MgNi2O4(101) surface (space group Imma), on: anion by r2SCAN+U => adsorption energy of H on an anion -2.12 eV
NiRu3(20-21) surface (space group P63/mmc), non-spin-polarized by r²SCAN => surface energy 2.8 J/m²
LiRh3O6 (space group P2/m) by r²SCAN => density 6.06 g/cm³, energy above competing phases 115 meV/atom, cohesive energy 4.53 eV/atom, states at Fermi level 0.59 per eV per atom
ZrSnO3 (space group R-3) by r2SCAN+rVV10 => net moment 0.0 μB per atom
Cu2SiS3(010) surface (space group Cmc21) by r²SCAN => ionization potential 4.5 eV
BN (space group F-43m), interstitial H by r2SCAN, against HSE06's band edges => defect's donor level, below the conduction-band bottom 1.77 eV, defect's acceptor level, above the valence-band top 4.03 eV, defect's deepest level, from the nearer band edge 1.77 eV, formation energy of interstitial H⁺ at the valence-band top 2.02 eV
BaLaCuO2(BO3) (space group P4bm) by HSE06 => theoretical band gap 2.8 eV
CaLa2Al3O9 (space group P-3c1) by r²SCAN => bulk modulus 196 GPa
CsCdZn3Ga3Al2Te3Se9 (space group P1) by the study of doping limits (r2SCAN+rVV10, against HSE06's band edges) => n-type doping limit below the conduction-band bottom 1.02 eV, p-type doping limit above the valence-band top 1.04 eV, lower doping limit 1.02 eV
Ti2AlC MAX phase, He interstitial defect by r²SCAN => binding energy of one added He atom -2.66 eV, volume that one added He atom takes up 6.0 Å³, change of the cell's net moment with one He atom added 0.00 μB
RbNaIn2O4 (space group R-3m) by r²SCAN => shear modulus 57 GPa, Young's modulus 143 GPa
rhombohedral BiFeO3 (space group R3c), transition: Néel by r2SCAN+U fit to orders => mean-field Néel temperature by the fit to orders 785 K, Curie-Weiss temperature by the fit to orders -913 K, magnon bandwidth by the fit to orders 82 meV, magnon speed by the fit to orders 28.6 km/s [experiment: highest magnon energy = 72.5 meV (at 5 K, by inelastic neutron scattering, on co-aligned single crystals)]
CuInZrS3 (space group Cmcm) by r2SCANh => energy of formation -1.1 eV per atom
MgBeGa (space group Pnma) by r²SCAN => net moment 0.0 μB per atom
NiSi3(01-18) surface (space group R-3m), non-spin-polarized by r²SCAN => surface energy 1.3 J/m²
In3SbSe3 (space group P3m1) by r2SCAN+rVV10 => volume 30 Å³ per atom
RbZn2VMoO8 (space group P-1) by r²SCAN => density 4.26 g/cm³, energy above competing phases 21 meV/atom, cohesive energy 4.96 eV/atom
YIrO4 (space group P21/c) by r²SCAN => energy of formation -2.1 eV per atom
ScIr2Al(110) surface (space group Fm-3m) by r²SCAN => surface energy 2.2 J/m²
K2Ni2Ti2O7 (space group P-31m) by r2SCAN+U => largest atomic moment 1.71 μB, magnetisation 0.00 T, lead of parallel spins over the best other order -6 meV per magnetic atom
Y8WMo7O24 (space group P1), gap: HSE06, wavelength: 589, thickness: 500 by r2SCAN+U with independent particles and HSE06's gap, at long wavelengths => long-wave refractive index by independent particles 2.30, long-wave birefringence by independent particles 0.089
Ti6In2Al2N3 (space group R-3m) by r²SCAN => volume 14 Å³ per atom
LiZr2Pd2 (space group I4/mmm) by r²SCAN => volume 18 Å³ per atom
Ca18HfOsMo4O36 (space group P-3) by r²SCAN => volume 14 Å³ per atom